DFT results

Task: estimate the SevenNet-l3i5 (machine-learned potential) result for PbGe4 [I-4m2].
Answer: atomic volume 27.3 Å^3/atom

Measurements on unstrained KNbO3 (cubic, Pm-3m) find a highest zone-centre phonon of 815 cm⁻¹ (1180 K, LO3 mode, IR reflectance).
Q: What does SevenNet-0+D3(BJ) (machine-learned potential) give for KNbO3 [Pm-3m] (-0.75% biaxial strain in the (110) plane) (remark: without LO-TO splitting)?
A: The maximum zone-center phonon frequency (no LO-TO splitting) is 490 cm⁻¹.

Q: What does GGA-PBEsol give for Mo6PtAl [Pm-3] (+3% [110] uniaxial strain)?
A: The density of states within about 0.2 eV of the Fermi energy is 0.550 states/eV per atom, the elastic strain energy is 11.93 meV atom⁻¹ and the applied uniaxial stress (σ > 0 for tension) is 8.479 GPa.

Q: What does GGA-PBEsol give for Hf2Ag [Cmcm]?
A: The density is 13.20 g/cm3, the mean nearest-neighbour (NN) spacing is 2.958 Å, the cell parameter a is 4.186 Å, the b-axis lattice constant is 13.25 Å and the lattice constant c is 4.217 Å.

Q: What does GGA-PBE give for a sheet of PdTiMoSe6 (-2.4% biaxial strain in its plane)?
A: The mean nearest-neighbour (NN) spacing is 2.514 Å, the height difference Δz between the highest and lowest atoms is 3.977 Å, the min. Pd–1NN distance is 2.453 Å and the distance from palladium to the furthest atom in its first coordination sphere is 2.482 Å.

Q: What does HSEsol give for MoCrO5S [Pm] (-1.5% biaxial strain in the (001) plane, other dimensions held)?
A: The calculated minimum direct energy gap is 2.163 eV.

Task: estimate the optB88-vdW result for Cu2InAlTe4 [I-4] (+2.4% uniaxial strain along [110]).
Answer: hole eff. mass (directional harmonic avg.) 0.134 m₀, elastic strain energy 2.878 meV atom⁻¹ and applied uniaxial stress (σ > 0 for tension) 1.295 GPa

Q: What does HSE06@PBE give for Al5InAs6 [Cm] (at the lattice parameters of InGa5As6)?
A: The calculated band gap Eg is 2.06 eV.

Task: estimate the LDA result for Pt2CuAu [Fm-3m] (remark: doubtful: it includes the strain energy of another functional's geometry).
Answer: enthalpy of formation 0.10 eV per atom

In the lab, unstrained Ru (P63/mmc) shows a volume of 13.57 Å³/atom (diffraction).
Task: estimate the PET-OMAD-S (machine-learned potential) result for hcp Ru [P6_3/mmc] ((10-10) plane strained biaxially by -1.5%).
Answer: atomic volume 13.0 Å^3/atom

Task: estimate the CHGNet 0.3.0 (machine-learned potential) result for RbHgF3 [Pm-3m] (+3% biaxial strain in the (001) plane).
Answer: elastic strain energy 7.808 meV atom⁻¹ and avg. in-plane stress (+ = tension) 2.200 GPa

Q: What does rSCAN give for ordered Sc0.5Al0.5N [P4/mmm]?
A: The Voigt–Reuss–Hill shear modulus is 185.0 GPa, the E_VRH is 439.1 GPa, the single-crystal elastic constant C11 is 506.3 GPa, the single-crystal elastic constant C12 is 55.14 GPa and the single-crystal elastic constant C13 is 141.0 GPa.

Task: estimate the HSE06@PBE result for Mg3SeTe2 [P-3m1].
Answer: calculated minimum direct energy gap 2.197 eV

Q: What does PBE+D3(BJ) give for AlBNP [Pmm2]?
A: The atomic volume is 12.1 Å^3/atom.

Task: estimate the LDA result for a 2D sheet of MoSSe (uniaxial strain of +0.8% in the sheet plane, transverse to the shortest primitive vector).
Answer: calculated minimum direct energy gap 1.720 eV

When unstrained Fe (Im-3m) is measured, the band gap is 0 eV (a metal, no gap).
Q: What does r²SCAN give for Fe [I4/mmm] (-1.6% [100] uniaxial strain)?
A: The calculated band gap Eg is 0.00 eV.

Q: What does GGA-PBE give for SbSc2BN4 [Cm] (at 5 GPa)?
A: The calculated band gap Eg is 1.19 eV.

When GaTe (C2/m) is measured, the formation enthalpy is -78 kJ/mol (298 K, calorimetry).
Q: What does PBE+D3(BJ) give for GaTe [P63mc]?
A: The enthalpy of formation is -0.31 eV per atom.

Q: What does GGA-PBEsol give for PbCaZrNbO6 [F-43m] (remark: doubtful: it includes the strain energy of another functional's geometry)?
A: The enthalpy of formation is -2.73 eV per atom.

Q: What does PBE+U give for K2Cr2MnO7 [P2_1]?
A: The cell parameter a is 5.699 Å, the b-axis lattice constant is 8.602 Å, the lattice constant c is 8.604 Å and the conventional unit cell angle β is 90.10 °.

Q: What does r²SCAN give for theta-Al2O3 ([010]–[100] shear strain: +4.5%)?
A: The conduction-band effective mass is 0.40 m₀.

Task: estimate the GGA-PBEsol result for HfNbNi2 [P4/mmm] (at 9 GPa).
Answer: density of states at the Fermi level 1.008 states/eV per atom

Task: estimate the r²SCAN result for WMoC [Pnc2] (+3% [100] uniaxial strain).
Answer: cell parameter a 5.373 Å, b-axis lattice constant 4.671 Å, lattice constant c 6.040 Å, density 12.79 g/cm3, mean nearest-neighbour (NN) spacing 2.106 Å and min. W–1NN distance 2.105 Å

Task: estimate the r²SCANh result for Ba2TiSnO6 [P4/mmm] ((001) plane strained biaxially by -1%).
Answer: calculated band gap Eg 3.08 eV

Q: What does GGA-PBE give for ordered NiSi0.25Ge0.75 [Pm] ((100) plane strained biaxially by +1%)?
A: The atomic volume is 13.6 Å^3/atom.

Task: estimate the r²SCAN result for SnZnSi2O6 [C2/c].
Answer: atomic volume 13.3 Å^3/atom

Q: What does r²SCAN give for ordered W0.5Mo0.5O3 [Cmm2] (+3% strain along the [001] axis, no transverse cell relaxation) (remark: doubtful)?
A: The hole eff. mass (directional harmonic avg.) is 1.620 m₀.

Q: What does GGA-PBEsol give for kesterite MgCu2SnS4 (+1.5% strain along the [001] axis, no transverse cell relaxation)?
A: The hole eff. mass (directional harmonic avg.) is 0.235 m₀, the elastic strain energy is 1.130 meV atom⁻¹ and the applied uniaxial stress (σ > 0 for tension) is 1.410 GPa.

Measurements on GaS (P63/mmc) find a formation enthalpy of -50 kcal/mol (298 K).
Q: What does PBE+D3(BJ) give for GaS [F-43m]?
A: The enthalpy of formation is -0.27 eV per atom.

Task: estimate the PBE+D3(BJ) result for GaAlN2 [R3m] (R3m order with 25% unlike pairs) (remark: doubtful: it includes the strain energy of another functional's geometry).
Answer: energy per atom referenced to the Pm atomic arrangement 3.985 meV atom⁻¹

Task: estimate the GGA-PBEsol result for HfFe2 [Fd-3m].
Answer: atomic volume 13.6 Å^3/atom

Task: estimate the MS2 result for ordered KBr0.75Cl0.25 [Pm-3m].
Answer: calculated minimum direct energy gap 5.129 eV